Task: estimate the CHGNet 0.3.0 (machine-learned potential) result for rhombohedral ordered AlAs0.5Sb0.5 (R3m, no. 160) (-1% biaxial strain parallel to (11-20)).
Answer: energy relative to the unstrained cell 0.587 meV/atom and mean in-plane stress, positive in tension -0.451 GPa

Q: What does GGA-PBE give for orthorhombic RuSi4TaTi2 (Pmmm, no. 47)?
A: The formation energy is -0.40 eV per atom.

Q: What does r²SCAN give for tetragonal Lu2PbPd2 (P4/mbm, no. 127)?
A: The volume is 21.4 Å³ per atom.
As measured, Lu2PbPd2 (P4/mbm) has a volume of 21.07 Å³/atom (diffraction).

Task: estimate the PET-OMat-S (machine-learned potential) result for rhombohedral FeLa2MnO6 (R-3, no. 148) (remark: not the ground state; without LO-TO splitting).
Answer: highest zone-center phonon 565 cm⁻¹

Q: What does r²SCAN give for tetragonal AsIn2N (P-4m2, no. 115)?
A: The bulk modulus is 87 GPa.

Q: What does GGA-PBEsol give for monoclinic As2Cl2CrNb (P2/m, no. 10)?
A: The mean distance from the Cr site to its 6 nearest neighbours is 2.413 Å.

Q: What does HSE06@PBE give for tetragonal O5SnW (I4mm, no. 107)?
A: The calculated band gap is 4.06 eV.

Q: What does GGA-PBEsol give for orthorhombic TiNiSi (Pnma) (at 9 GPa)?
A: The density of states within about 0.4 eV of the Fermi level is 0.496 states/eV per atom.